According to r2SCAN+rVV10, AlSiCN in Pmm2, no. 25 has a magnetic moment of 0.00 μB/atom.
According to HSE06, cubic perovskite PZO has a ΔHf of -2.48 eV/atom.
According to r2SCAN+U, BaV4O9 in P2/c, no. 13 has a crystal density of 4.79 g/cm3 and a decomposition energy ΔEd (compound minus competing phases) of 7 meV/atom.
At the r²SCAN level, NbZn6 in Fm-3m shows a magnetic moment of 0.19 μB/atom.
At the r²SCAN level, a (100)-oriented TiWN2 surface in P4/mmm, no. 123 (remark: perhaps lowered by a distortion) shows a specific surface energy of 1.40 J m-2.
At the r²SCAN level, BiSc2O2 in I4/mmm, no. 139 shows an average volume per atom of 17.1 Å³ per atom.
At the r2SCAN+rVV10 level, a (20-1)-oriented Th2OsSn surface in P2_1/m, no. 11 shows an E_vac − EF of 3.44 eV.
At the r²SCAN level, Ba4Nb3O10 in I4/mmm, no. 139 shows a crystal density of 6.54 g/cm3, a decomposition energy ΔEd (compound minus competing phases) of 0 meV/atom, an atomization energy per atom of 6.37 eV/atom and a DOS at EF of 0.26 per eV per atom.
At the r²SCAN level, Hf2NbFe8Al in P3m1, no. 156 shows an average volume per atom of 13.8 Å³ per atom.
According to r2SCAN+DMFT at 600 K with a fixed double counting, MnP-type iron monophosphide (double counting: fixed, kelvin: 600) has a magnetic-ion share of the DMFT DOS at the gap edge where that share is smaller (0 if gapless or if a wide band sets the gap) of 0.00 %.
According to G0W0 with the Bethe-Salpeter equation (from r2SCAN), CsLi2(OH)3 in P21/m has a calculated G0W0+BSE optical gap of 6.49 eV, a lowest G₀W₀-BSE excitation energy at Q = 0 of 6.49 eV and a calculated exciton binding energy included in the optical gap of 1.19 eV.
According to r²SCAN, Tc4Co11Ge5 in R-3m, no. 166 has a largest atomic magnetic moment of 1.74 μB, a μ_0M_s of 1.10 T, an abs(P(EF)) of 59 % and an energy of the lowest non-ferromagnetic order relative to the ferromagnetic state of 36 meV per magnetic atom.
As measured, NaUO3 (Pnma) has a volume of 14.11 Å³/atom (diffraction). At the r²SCAN level, sodium uranate(V) in Pnma, no. 62 shows an average volume per atom of 14.1 Å³ per atom.
At the r²SCAN level, a (115)-oriented Mg15HgIn4 surface in P4/mmm, no. 123 shows an E_vac − EF of 3.85 eV.
According to r²SCAN, CaNiGa2 in Cmcm, no. 63 has a K0 of 67 GPa.
According to the RPA on formation and cohesion (on r2SCAN's orbitals), magnesium orthotellurate in R-3, no. 148 has a formation energy E_f at the RPA level of -2.42 eV/atom and a RPA atomization energy per atom of 4.52 eV/atom.
At the derived from r2SCAN and from the RPA on formation and cohesion (on r2SCAN's orbitals) level, trinickel silicide in P6_3/mmc, no. 194 shows a heat released on formation per unit volume in the random phase approximation of 5.02 kJ/cm³.
According to r²SCAN, Ti3Ru in Immm, no. 71 has an average volume per atom of 15.7 Å³ per atom.
At the r2SCAN+rVV10 level, Ba3Al3N5 in P-1, no. 2 shows a magnetic moment of 0.00 μB/atom.
At the r²SCAN level, KBa4B3N6 in Im-3m shows a crystal density of 4.49 g/cm3, a decomposition energy ΔEd (compound minus competing phases) of -20 meV/atom and an atomization energy per atom of 5.17 eV/atom.
At the r2SCAN+rVV10 level, In3AlP4 in P-43m, no. 215 shows a K0 of 76 GPa.
According to r²SCAN, FeInSn in Fddd, no. 70 has a largest atomic magnetic moment of 2.63 μB, a μ_0M_s of 0.47 T, an abs(P(EF)) of 3 % and an energy of the lowest non-ferromagnetic order relative to the ferromagnetic state of 19 meV per magnetic atom.
According to HSE06, BaLa2PtO5 in P4/mbm, no. 127 has a calculated minimum direct energy gap of 3.96 eV and a calculated energy gap including spin-orbit interaction of 3.51 eV.
According to r²SCAN, ScZrSb in I4/mmm, no. 139 (spin polarization neglected) has a K0 of 99 GPa.